crystal & symmetry & case & theory & remark & result & experimental value \\
\hline
ReGe5N6O3 & P1 & middle pair & PBE0 & doubtful & calculated largest Eg near the Fermi energy 2.485 eV & - \\
rhombohedral Cs4HgP2 & #166 & neutral Hg on the P site, 28-atom cell & HSE06 hybrid DFT & - & calculated largest Eg near the Fermi energy 0.469 eV; total magnetization of the cell 1 Bohr magnetons; largest atomic spin magnetic moment 0.071 Bohr magnetons & - \\
monoclinic BeAs2 & #15 & substitutional Li on the Be site (site 1 of 2), 4.17% Li & EV93 & - & calculated largest Eg near the Fermi energy 0.640 eV; calculated energy separation between the highest filled and lowest empty states 0.000 eV & - \\
rhombohedral SrTl2O2 & #166 & substitutional Pb on the Tl site, 1 in 14 & HSE06+D3(BJ) & - & calculated largest Eg near the Fermi energy 2.403 eV; calculated energy separation between the highest filled and lowest empty states 0.000 eV & - \\
triclinic K4PdP2S8 & #2 & - & HSE06 hybrid DFT & - & calculated largest Eg near the Fermi energy 2.866 eV; calculated energy separation between the highest filled and lowest empty states 2.866 eV & - \\
monoclinic Al2B5N7 & #5 & - & vdW-DF-cx & - & calculated largest Eg near the Fermi energy 3.621 eV; calculated energy separation between the highest filled and lowest empty states 3.621 eV & - \\
rhombohedral Ba4SSe3 & #166 & - & r2SCAN+rVV10 & - & calculated largest Eg near the Fermi energy 2.318 eV; calculated energy separation between the highest filled and lowest empty states 2.318 eV & - \\
monoclinic Cu2HgGeS3Se & #8 & - & B1WC & - & calculated largest Eg near the Fermi energy 0.965 eV; calculated energy separation between the highest filled and lowest empty states 0.965 eV & - \\
cubic RbVN2 & #227 & substitutional As on the N site, 1 in 16 & SOGGA & - & calculated largest Eg near the Fermi energy 0.257 eV; calculated energy separation between the highest filled and lowest empty states 0.257 eV & - \\
orthorhombic BaUSi2O8 & #63 & neutral O vacancy (site 2 of 5), 24-atom cell & DD-r2SCANH & doubtful & calculated largest Eg near the Fermi energy 2.452 eV & - \\
Cs2UO2Cl4 & C2/m & neutral U vacancy, 36-atom cell & DSH & - & calculated largest Eg near the Fermi energy 3.174 eV; calculated energy separation between the highest filled and lowest empty states 2.558 eV & - \\
trigonal Ba3SrNb2O9 & #164 & substitutional Cu on the Nb site, 1 in 4 & PBE0 & - & calculated largest Eg near the Fermi energy 3.044 eV; calculated energy separation between the highest filled and lowest empty states 2.234 eV & - \\
rock-salt SnTe & Fm-3m & - & r2SCAN0 & - & calculated largest Eg near the Fermi energy 0.898 eV; calculated energy separation between the highest filled and lowest empty states 0.898 eV & band gap 0.3 eV (0 K) \\
LaTl2P2S7 & C2/m & Zn substituting for Tl (3-fold site), 12.5% Zn & HSE06 hybrid DFT & - & calculated largest Eg near the Fermi energy 2.663 eV; calculated energy separation between the highest filled and lowest empty states 0.000 eV & - \\
Mo2Se3Te & - & neutral Se on the Te site in a sheet, 36-atom cell & HSE12s & - & calculated largest Eg near the Fermi energy 1.752 eV; calculated energy separation between the highest filled and lowest empty states 1.752 eV & - \\
Zr3S5Se & P1 & Br substituting for Se, 1 in 4 & r2SCAN+rVV10 & - & calculated largest Eg near the Fermi energy 1.188 eV; calculated energy separation between the highest filled and lowest empty states 0.000 eV & - \\
monoclinic Cd3ZnSn2O8 & #6 & neutral O vacancy (site 3 of 8), 28-atom cell & HISS & doubtful & calculated largest Eg near the Fermi energy 1.346 eV & - \\
monoclinic W3MoS3Se5 & #6 & substitutional Sb on the Mo site, 1 in 4 & HSE06 hybrid DFT & - & calculated largest Eg near the Fermi energy 0.645 eV; calculated energy separation between the highest filled and lowest empty states 0.000 eV & - \\
rhombohedral Sb4SeTe5 & #160 & - & r2SCAN+D3(BJ) & - & calculated largest Eg near the Fermi energy 0.286 eV; calculated energy separation between the highest filled and lowest empty states 0.286 eV & - \\
monoclinic tritin tetraoxide & #14 & - & HSE06 hybrid DFT & - & calculated largest Eg near the Fermi energy 2.483 eV; calculated energy separation between the highest filled and lowest empty states 2.483 eV & Sn3O4 (P21/c): band gap 2.61 eV (nanostructure, diffuse reflectance) \\
orthorhombic Cs2ZnS2 & #72 & - & HSE06 hybrid DFT & - & calculated largest Eg near the Fermi energy 3.666 eV; calculated energy separation between the highest filled and lowest empty states 3.666 eV & - \\
tetragonal tungstia & #113 & substitutional Ge on the W site, 1 in 8 & HSE06 hybrid DFT & doubtful & calculated largest Eg near the Fermi energy 1.603 eV & WO3 (P21/c): band gap 2.7 eV (n-type) \\
cubic K2LiGaF6 & #225 & - & HISS & - & calculated largest Eg near the Fermi energy 10.19 eV; calculated energy separation between the highest filled and lowest empty states 10.19 eV & - \\
PtS2O8 & C2/m & neutral Cu interstitial, 33-atom cell & revM11 & - & calculated largest Eg near the Fermi energy 8.141 eV; calculated energy separation between the highest filled and lowest empty states 8.141 eV; total magnetization of the cell 1 Bohr magnetons; largest atomic spin magnetic moment 0.671 Bohr magnetons & - \\
tetragonal Rb2HfClBr5 & #107 & - & DD-r2SCANH & - & calculated largest Eg near the Fermi energy 5.851 eV; calculated energy separation between the highest filled and lowest empty states 5.851 eV & - \\
LaBi2O4I & P4/mmm & Pb substituting for Bi, 1 in 8 & HSE06 hybrid DFT & doubtful: the moment doesn't fit the electron count, so bands are partly filled on this k-mesh & calculated largest Eg near the Fermi energy 2.077 eV; calculated energy separation between the highest filled and lowest empty states 0.000 eV; total magnetization of the cell 0.750 Bohr magnetons; largest atomic spin magnetic moment 0.124 Bohr magnetons & - \\
monoclinic Ga5BAs6 & #8 & - & r2SCAN+D3(BJ) & - & calculated largest Eg near the Fermi energy 0.559 eV; calculated energy separation between the highest filled and lowest empty states 0.559 eV & - \\
rhombohedral Mg3MoO6 & #146 & neutral Mo vacancy, 70-atom cell & DD-RSH-CAM & doubtful & calculated largest Eg near the Fermi energy 4.043 eV & - \\
monoclinic potassium hexabromotellurate(IV) & #14 & - & DSH & - & calculated largest Eg near the Fermi energy 4.236 eV; calculated energy separation between the highest filled and lowest empty states 4.236 eV & optical gap 2.17 eV (optical) \\
monoclinic Ag2CdSiS2Se2 & #5 & substitutional Ca on the Ag site, 1 in 8 & HSE06 hybrid DFT & - & calculated largest Eg near the Fermi energy 1.537 eV; calculated energy separation between the highest filled and lowest empty states 0.000 eV & - \\
3R-silver indium oxide & - & substitutional Rh on the In site, 1 in 7 & DFT-LDA & doubtful & calculated largest Eg near the Fermi energy 0.215 eV & undoped AgInO2 (R-3m): band gap 2.0 eV \\
orthorhombic Cd3ZnS2Te2 & #25 & - & PBEsol+D3(BJ) & - & calculated largest Eg near the Fermi energy 0.420 eV; calculated energy separation between the highest filled and lowest empty states 0.420 eV & - \\